GFN1-xTB (tight binding) run on Zr3TaSe8 (space group R-3m, #166) (remark: doubtful: it relaxed to a cell whose proportions differ from the given one's by over 8%) finished: V/N = 22.9 Å³/atom
PET-OMat-S (machine-learned potential) run on NaLi2AcP2 (space group P-3m1, #164), +0.8% axial strain in the [0001] direction finished: V/N = 20.4 Å³/atom
optB88-vdW run on GeSc2Te4 (space group I-4m2, #119) finished: V/N = 29.7 Å³/atom
DFT-r2SCAN run on In2Ga2PSb3 (space group P3m1, #156) finished: V/N = 29.8 Å³/atom
DFT-r2SCAN run on Zr3Pd3Al2Ga (space group Amm2, #38), Amm2-ordered, unlike-pair fraction 33% finished: V/N = 17.6 Å³/atom
DFT-PBEsol run on Ca4ZnO5 (space group I4, #79), (001) biaxial strain, ε = +0.5% finished: V/N = 12.9 Å³/atom
PET-OMAD-S (machine-learned potential) run on Mg3MoN3 (space group Cmcm, #63) finished: V/N = 11.9 Å³/atom
DFT-r2SCAN run on Nb5MoCu4 (space group P4/mmm, #123) finished: V/N = 15.3 Å³/atom
vdW-DF2 run on Ti3Cr2C2N3 (space group I4mm, #107), at 12 gigapascals (remark: doubtful) finished: V/N = 9.5 Å³/atom
DFT-PBEsol run on Cd2FeHgTe4 (space group Pmm2), +2.25% uniaxial strain along [010] finished: V/N = 32.1 Å³/atom
DFT-PBEsol run on Ni6In (space group R-3, #148) finished: V/N = 11.8 Å³/atom
DFT-r2SCAN run on V2Ru4ZnSi (space group P4/nmm, #129), (100) biaxial strain, ε = +4.5% finished: V/N = 13.7 Å³/atom
DFT-HSE06 run on SnSb3 (space group R-3m, #166) finished: V/N = 30.4 Å³/atom
DFT-r2SCAN run on Si2PN3 (space group P21, #4) finished: V/N = 10.8 Å³/atom
BLYP run on NaInHfF6 (space group P312, #149), (10-10) biaxial strain, ε = +1% finished: V/N = 20.1 Å³/atom
DFT-r2SCAN run on Ge6SSe3Te2 (space group P3m1, #156), (0001) biaxial strain, ε = +2% finished: V/N = 24.8 Å³/atom
HSE06+D3 run on Ag2BiSbS2Cl4 (space group Amm2) finished: V/N = 23.9 Å³/atom
CHGNet 0.3.0 (machine-learned potential) run on Ni3Zn (space group I4/mmm, #139) finished: V/N = 11.3 Å³/atom
DFT-HSE06 run on Ba3SrPo4 (space group Pm-3m, #221) finished: V/N = 44.8 Å³/atom
DFT-PBEsol run on InSbS4 (space group P-1) finished: V/N = 22.4 Å³/atom
AM05 run on hafnon (hafnium orthosilicate), +1% axial strain in the [001] direction finished: V/N = 10.8 Å³/atom; vs expt.: unstrained HfSiO4 (I41/amd): volume 10.73 Å³/atom (diffraction)
DFT-PBEsol run on Co2Cu5Ni5 (space group C2/m, #12), (001) biaxial strain, ε = -0.75% finished: V/N = 10.7 Å³/atom
r²SCAN+D3(BJ) run on SnPt3Te8 (space group P-3m1, #164) finished: V/N = 26.1 Å³/atom
MACE-MPA-0 (machine-learned potential) run on AlB3N4 (space group Amm2) finished: V/N = 7.2 Å³/atom
GFN1-xTB (tight binding) run on TaMo3S8 (space group Imm2, #44) (remark: doubtful: it relaxed to a cell whose proportions differ from the given one's by over 8%) finished: V/N = 17.4 Å³/atom
DFT-r2SCAN run on In6As5Sb (space group P3m1, #156) finished: V/N = 29.6 Å³/atom
BEEF-vdW run on GdSH (space group P4/nmm, #129), at 6 gigapascals finished: V/N = 15.2 Å³/atom
DFT-HSE06 run on Mg2Cd5Te7 (space group R3m), +2.25% biaxial strain in the (0001) plane finished: V/N = 35.8 Å³/atom
DFT-PBEsol run on beta-Ti3Au (space group Pm-3n, #223) finished: V/N = 16.0 Å³/atom; vs expt.: volume 16.54 Å³/atom (diffraction)
DFT-PBEsol run on Mn3Ge (space group Pm-3m, #221), parallel spins finished: V/N = 11.6 Å³/atom
DFT-r2SCAN run on NbNi2Al5 (space group I4/mmm, #139) finished: V/N = 13.8 Å³/atom
DFT (LDA) run on NiCo3Si8 (space group Cmmm, #65) finished: V/N = 12.3 Å³/atom